Simulation summary

When Li4Cd2SnGeS8 (space group Pm, #6) (under an applied pressure of 2 GPa) is calculated with r2SCAN, the calculated lowest direct band-gap energy E_dir is 2.719 eV. We ran PBE0@PBE on Ag2Na2Cl3Br (space group Pmm2, #25) ((001)-plane biaxial strain: +1.6%) and found that its calculated lowest direct band-gap energy E_dir is 4.439 eV. We ran HSE06@PBE on Al5PAs4 (space group I-4) and found that its calculated lowest direct band-gap energy E_dir is 2.562 eV. When BaPbTi2O6 (space group Amm2, #38) (+1.5% biaxial strain parallel to (001), zero out-of-plane strain) is calculated with PBE, the calculated lowest direct band-gap energy E_dir is 2.556 eV. We ran HSE06 on BaSe3 (space group P-421m, #113) (uniaxial strain ∥ [100]: +1.5%) and found that its calculated lowest direct band-gap energy E_dir is 1.785 eV. As measured, unstrained BaSe3 (P-421m) has a smallest direct gap of 1.7 eV (powder, optical absorption edge). When Li5AgO2S (space group P4/mmm) (+1.5% uniaxial strain along [100], other dimensions held) is calculated with PBE0@PBE, the calculated lowest direct band-gap energy E_dir is 4.282 eV. We ran PBE0@PBE on Na4AgCl5 (space group Immm, #71) and found that its calculated lowest direct band-gap energy E_dir is 5.369 eV. We ran GW (G₀W₀@PBE) on ordered SnS0.5Se1.5 (space group P3m1, #156) ((0001)-plane biaxial strain: +2%) and found that its calculated lowest direct band-gap energy E_dir is 0.925 eV. We ran LDA on In2SbI (space group P63mc, #186) and found that its calculated lowest direct band-gap energy E_dir is 0.835 eV. When Tl2Al2SO3 (space group R-3m, #166) (keeping the Cs2Al2SO3 lattice) is calculated with PBE0@PBE, the calculated lowest direct band-gap energy E_dir is 3.616 eV. We ran GW (G₀W₀@PBE) on BaSrHfTiO6 (space group Pmmm) and found that its calculated lowest direct band-gap energy E_dir is 4.080 eV. We ran HSE06@PBE on WMoSe3Te (space group P3m1, #156) (uniaxial strain ∥ [1-100]: -3%) and found that its calculated lowest direct band-gap energy E_dir is 1.690 eV.